Calculated properties

| Crystal | Symmetry | Case | observed | Functional | Result |
|---|---|---|---|---|---|
| Ge2SiC | P-4m2 | - | - | optB86b-vdW | density of states within about 0.2 eV of the Fermi level 0.063 states/eV per atom |
| In3La | P4/mmm | on the lattice of Li3La | unstrained In3La (Pm-3m): band gap 0 eV (a metal, no gap) | PBEsol | calculated band gap 0.0 eV |
| Pb2TiSnO6 | Pmm2 | - | - | PBE | hole mass (harmonic mean over directions) 0.614 m_e |
| CsI | Fm-3m | - | CsI (Pm-3m): band gap 6.2 eV | HSE06@PBE | calculated smallest direct gap 4.812 eV |
| Sb4S3Te3 | - | sheet | - | PBE | lattice constant a 4.104 Å; lattice constant b 7.193 Å; mean distance to the nearest neighbour 2.730 Å; height between the outermost atoms 7.430 Å; shortest distance from Sb to its first shell of neighbours 2.520 Å; longest distance from Sb to its first shell of neighbours 3.214 Å |
| bazirite (barium zirconium silicate) | - | - | - | PBE | volume 15 Å³ per atom |
| ordered In0.25Al0.75N | P3m1 | -2.4% uniaxial strain along [0001] | - | HSE06@PBE | calculated band gap 2.8 eV |
| Sn2SiGe3 | Imm2 | +1% biaxial strain in the (001) plane, other dimensions held | - | RPBE | density of states within about 0.2 eV of the Fermi level 0.047 states/eV per atom |
| rutile-type calcium bromide | - | - | - | AM05 | calculated smallest direct gap 4.359 eV |
| Ba3Ti2SnO9 | Amm2 | - | - | LAK | mean electron effective mass 2.37 electron masses |
| ordered Si0.5Ge0.5O2 | Pnc2 | - | - | SevenNet-0 (machine-learned potential) | volume 9 Å³ per atom |
| palladium monosilicide | Pm-3m | - | - | PET-OMat-S (machine-learned potential) | longitudinal speed of sound in a polycrystal 4.908 km/s; transverse speed of sound in a polycrystal 1.467 km/s; elastic Debye temperature 205.2 K |